Calculated properties

At the HSE06+BSE level, xenotime-type lutetium phosphate (+1.5% uniaxial strain along [001]) (remark: doubtful) shows an Eb (lowest direct exciton) of 1.976 eV, an E_opt (first bright exciton) of 5.994 eV and a refractive index at λ = 589 nm from the Bethe–Salpeter equation of 1.868. In experiments on unstrained LuPO4 (I41/amd), the refractive index is 1.855 (at 589 nm, along c).
According to HSE06+BSE, ZrMg2O4 (#74) has an Eb (lowest direct exciton) of 1.149 eV, an E_opt (first bright exciton) of 4.642 eV and a refractive index at λ = 589 nm from the Bethe–Salpeter equation of 1.902.
According to HSE06+BSE, bismuth phosphate (#63) has an Eb (lowest direct exciton) of 0.607 eV, an E_opt (first bright exciton) of 4.908 eV and a refractive index at λ = 589 nm from the Bethe–Salpeter equation of 2.131.
According to HSE06+BSE, GeO2 (Ima2) has an Eb (lowest direct exciton) of 1.384 eV, an E_opt (first bright exciton) of 4.583 eV and a refractive index at λ = 589 nm from the Bethe–Salpeter equation of 1.625. As measured, GeO2 (amorphous) has a refractive index of 1.608 (at 589 nm, 293 K).
According to HSE06+BSE, ThSrBr6 (#148) (+2% biaxial strain in the (0001) plane, other dimensions held) (remark: doubtful) has an Eb (lowest direct exciton) of 1.696 eV, an E_opt (first bright exciton) of 3.960 eV and a refractive index at λ = 589 nm from the Bethe–Salpeter equation of 1.940.
At the HSE06+BSE level, ScTlGeI6 (P312) shows an Eb (lowest direct exciton) of 0.601 eV and an E_opt (first bright exciton) of 2.493 eV.
According to HSE06+BSE, ordered Cs0.5Rb0.5Br (#166) has an Eb (lowest direct exciton) of 0.989 eV, an E_opt (first bright exciton) of 4.459 eV and a refractive index at λ = 589 nm from the Bethe–Salpeter equation of 1.757.
According to HSE06+BSE, ordered Rb0.5K0.5F (#166) has an Eb (lowest direct exciton) of 1.542 eV, an E_opt (first bright exciton) of 6.280 eV and a refractive index at λ = 589 nm from the Bethe–Salpeter equation of 1.498.
According to HSE06+BSE, CaB2SiO6 (#148) has an Eb (lowest direct exciton) of 1.384 eV, an E_opt (first bright exciton) of 7.007 eV and a refractive index at λ = 589 nm from the Bethe–Salpeter equation of 1.786.
According to HSE06+BSE, ClF (P21/c) (at 1.5 GPa) has an Eb (lowest direct exciton) of 2.577 eV and an E_opt (first bright exciton) of 3.415 eV.
At the G0W0+BSE level, gallium niobate (#82) shows an Eb (lowest direct exciton) of 2.539 eV, an E_opt (first bright exciton) of 5.259 eV and a refractive index at λ = 589 nm from the Bethe–Salpeter equation of 1.635.
According to HSE06+BSE, wolframite-type magnesium tungstate (#13) (+3.38% shear strain between [100] and [010]) has an Eb (lowest direct exciton) of 1.087 eV, an E_opt (first bright exciton) of 4.029 eV and a refractive index at λ = 589 nm from the Bethe–Salpeter equation of 2.193. As measured, unstrained MgWO4 (P2/c) has a refractive index of 2.2027 (at 633 nm, greatest principal value, prism coupler).
According to G0W0+BSE, Cs2SF4Cl2 (I4/m) has an Eb (lowest direct exciton) of 1.416 eV, an E_opt (first bright exciton) of 3.243 eV and a refractive index at λ = 589 nm from the Bethe–Salpeter equation of 1.714.
At the HSE06+BSE level, AlBN2 (#31) (-1.5% biaxial strain in the (001) plane, other dimensions held) shows an Eb (lowest direct exciton) of 0.373 eV and a refractive index at λ = 589 nm from the Bethe–Salpeter equation of 2.183.
According to HSE06+BSE, monoclinic BaCO3 (P21/m) has an Eb (lowest direct exciton) of 2.567 eV and a refractive index at λ = 589 nm from the Bethe–Salpeter equation of 1.729. Experiment gives BaCO3 (Pnma) a refractive index of 1.6 (pigment).
At the HSE06+BSE level, r-BN (R3m) shows an Eb (lowest direct exciton) of 0.843 eV, an E_opt (first bright exciton) of 5.158 eV and a refractive index at λ = 589 nm from the Bethe–Salpeter equation of 2.208. When BN (hexagonal, P63/mmc) is measured, the exciton binding energy is 130 meV. When BN (zincblende, F-43m) is measured, the refractive index is 2.117 (nominally at 540-590 nm).